DFT results

PbCl₂, Te on the Cl site (Te_Cl) in a sheet, doped with 4.17% tellurium by DFT (PBEsol) (remark: doubtful) → WF 6.44 eV
TaPbSe₂ in P-6m2, No. 187, (11-20) facet, 5.1-Å-thick slab by DFT (LDA) → WF 4.69 eV
RuAl₂ in I4/mmm, No. 139, (100) facet, 9.5-Å-thick slab by DFT (PBE) → WF 4.30 eV
Hf₃CoPd₂Ge₃ in Amm2, No. 38, (010) facet, 11.8-Å-thick slab by DFT (LDA) → WF 3.72 eV
MnP-type WP in Pnma, No. 62, (001) facet, 6.2-Å-thick slab by DFT (PBEsol) → WF 4.92 eV
Ti₂Nb₃CN₄ in Immm, No. 71, (010) facet, 8.6-Å-thick slab by DFT (PBE) → WF 3.12 eV
HfSSe, Cl on the Se site (Cl_Se) (site 1 of 3) in a sheet, site fraction 1/9 by DFT (LDA) → WF 5.32 eV
LaCoSi in P4/nmm, (100) surface, 6.0 Å film by DFT (LDA) → WF 3.13 eV [measured: LaCoSi (P4/nmm): work function = 2.7 eV]
ZrTiN2 in P4/mmm, (110) surface, 8.8 Å film by DFT (PBEsol) → WF 2.35 eV
RhPd in P4/mmm, (110) surface, 5.8 Å film by DFT (PBEsol) → WF 5.11 eV
CoNiSi in F-43m, (110) surface, 3.8 Å film by DFT (PBEsol) → WF 4.23 eV
Ga-I, (010) facet, 15.5-Å-thick slab by DFT (LDA) → WF 4.63 eV [measured: Ga (A11, Cmce): work function = 4.16 eV (photoelectric)]
CoNiSi₄ in P4/nmm, No. 129, (100) facet, 5.6-Å-thick slab by DFT (LDA) → WF 5.12 eV
C49 TiSi2 in Cmcm, (001) surface, 10.6 Å film by DFT (PBE) → WF 4.42 eV [measured: TiSi2 (Fddd): work function = 3.95 eV]
VTiCN in R3m, No. 160, (11-20) facet, 8.8-Å-thick slab by DFT (PBE) → WF 3.77 eV
TiPdGe in P-62m, (10-10) surface, 15.1 Å film by optB88-vdW → WF 4.70 eV
Heusler MnNi₂Sb in Fm-3m, No. 225, (110) facet, 4.2-Å-thick slab by DFT (LDA) → WF 4.38 eV
ZnGeN2 in R-3m, (10-10) surface, 4.3 Å film by HSE06+D3(BJ) (remark: doubtful) → WF 5.10 eV
ZrPtGe in F-43m, No. 216, (110) facet, 6.5-Å-thick slab by hybrid DFT (HSE06) → WF 4.02 eV
ZrNbN2 in P-6m2, (11-20) surface, 9.1 Å film by AM05 → WF 3.22 eV
CrB-type VB in Cmcm, No. 63, (001) facet, 5.9-Å-thick slab by DFT (PBE) → WF 3.98 eV
ordered Hf₀.₅Ti₀.₅N in P4/nmm, No. 129, (100) facet, 6.3-Å-thick slab by DFT (PBE) → WF 3.44 eV
MoP in P6₃/mmc, No. 194, (10-10) facet, 11.1-Å-thick slab by revPBE → WF 4.86 eV
TaWN2 in Imm2, (100) surface, 5.8 Å film by DFT (PBE) → WF 4.49 eV
CuSnO₂ in P4mm, No. 99, atomically thin sheet, 3 ML by PBE+D3(BJ) (remark: doubtful: the k-mesh, or the interpolation on it, may be too coarse) → WF 5.04 eV
W2Ni3Si in P63/mmc, (10-10) surface, 4.1 Å film by DFT (r2SCAN) → WF 4.53 eV
PdNiGeSi in P2₁/m, No. 11, (010) facet, 3.4-Å-thick slab by DFT (PBEsol) → WF 4.64 eV
SrCu₂Ga in R-3m, No. 166, (11-20) facet, 6.4-Å-thick slab by DFT (PBEsol) → WF 3.51 eV
TaAl in Cmmm, No. 65, (010) facet, 14.8-Å-thick slab by DFT (PBEsol) → WF 4.16 eV
TaSnSe4 in P2/m, sheet, 2 layers by optB88-vdW → WF 5.56 eV
RuNiSi₄ in P4/mmm, No. 123, (101) facet, 12.8-Å-thick slab by DFT (PBE) → WF 4.96 eV
C40 VSi₂ in P6₄22, No. 181, (0001) facet, 4.2-Å-thick slab by DFT (r2SCAN) → WF 4.36 eV [measured: VSi2 (P6222): work function = 3.2 eV (298 K)]